crystal & symmetry & system & theory & atomic volume [Å³ per atom] & experiment \\
\hline
ordered Sr$_{0.25}$Ca$_{0.75}$O & Pm$\bar{3}$m & - & PET-OMat-S (machine-learned potential) & 15.1 & - \\
wurtzite CdTe & - & +1.5% biaxial strain parallel to (11$\bar{2}$0) & PBEsol & 34.9 & unstrained CdTe (F-43m): volume 34.01 Å³/atom (diffraction) \\
Be$_{4}$Li$_{4}$AsP$_{3}$ & Imm2 & - & PET-MAD-S 1.6 (machine-learned potential) & 14.5 & - \\
Ga$_{3}$V & I4/mmm & - & PBEsol & 14.2 & - \\